With r2SCAN+U, we obtain for gamma-iron orthosilicate in #227 a G of 66 GPa and a modulus of elasticity in tension of 178 GPa. In experiments on Fe2SiO4 (Fd-3m), the shear modulus is 73.6 GPa (ultrasonic interferometry). In experiments on Fe2SiO4 (Pnma), the Young's modulus is 141 GPa (296 K, from the bulk modulus and Poisson's ratio measured by Chung).
Calculations on copper(I) perrhenate (CuReO4) in #227 with r2SCAN+U+rVV10 yield a G of 10 GPa and a modulus of elasticity in tension of 29 GPa.
Calculations on ZnRhLiGe in #216 with r2SCAN+rVV10 yield a G of 36 GPa and a modulus of elasticity in tension of 99 GPa.
Calculations on BeNiNb4Ta4Si2 in #75 with r²SCAN yield a G of 122 GPa and a modulus of elasticity in tension of 305 GPa.
Calculations on Ga12SbAs2P9 in P31m with r2SCAN+rVV10 yield a G of 53 GPa and a modulus of elasticity in tension of 131 GPa.
With r²SCAN, we obtain for Zr5ZnGe3 in P63/mcm a G of 73 GPa and a modulus of elasticity in tension of 185 GPa.
With r²SCAN, we obtain for Ta7PbO19 in #3 a G of 52 GPa and a modulus of elasticity in tension of 143 GPa.
Calculations on Pt2Ru in #164 with r²SCAN yield a G of 111 GPa and a modulus of elasticity in tension of 295 GPa.
With r²SCAN, we obtain for ZnCuSi3N5 in #4 a G of 124 GPa and a modulus of elasticity in tension of 312 GPa.
With r²SCAN, we obtain for Zn3Pd9B in #14 a G of 46 GPa and a modulus of elasticity in tension of 125 GPa.
With r2SCAN+rVV10, we obtain for Na7AgSi8O8N8 in P1 a G of 68 GPa and a modulus of elasticity in tension of 171 GPa.
Calculations on RbIn3Ta3WO12 in R-3m with r²SCAN yield a G of 92 GPa and a modulus of elasticity in tension of 229 GPa.
With r²SCAN, we obtain for Na8SiO6 in #185 a G of 30 GPa and a modulus of elasticity in tension of 76 GPa.
With r²SCAN, we obtain for BaMg2Au4 in I4/mmm a G of 26 GPa and a modulus of elasticity in tension of 70 GPa.
With r²SCAN, we obtain for HfY3N4 in #166 a G of 144 GPa and a modulus of elasticity in tension of 347 GPa.
Calculations on Ca8Mo7O28(BO3) in P1 with r2SCAN+U yield a G of 37 GPa and a modulus of elasticity in tension of 95 GPa.
Calculations on IrSiTe in #61 with r²SCAN yield a G of 99 GPa and a modulus of elasticity in tension of 243 GPa.
With r²SCAN, we obtain for zirconium silicon selenide (ZrSiSe) in #139 a G of 44 GPa and a modulus of elasticity in tension of 101 GPa.
With r2SCAN+U+rVV10, we obtain for Cu2Si5O11 in #17 a G of 19 GPa and a modulus of elasticity in tension of 48 GPa.
Calculations on NdNaSe2 in #166 with r2SCAN+rVV10 yield a G of 27 GPa and a modulus of elasticity in tension of 66 GPa.
With r²SCAN, we obtain for Ga6In9TlK2O24 in #12 a G of 67 GPa and a modulus of elasticity in tension of 175 GPa.
Calculations on IrCo3Ge3Sb6Se3 in #148 with r2SCAN+rVV10 yield a G of 54 GPa and a modulus of elasticity in tension of 136 GPa.
Calculations on BeZn3Hg4Se8 in #17 with r2SCAN+rVV10 yield a G of 22 GPa and a modulus of elasticity in tension of 59 GPa.
With r²SCAN, we obtain for Ti2NiCuBa4O12 in #12 a G of 62 GPa and a modulus of elasticity in tension of 159 GPa.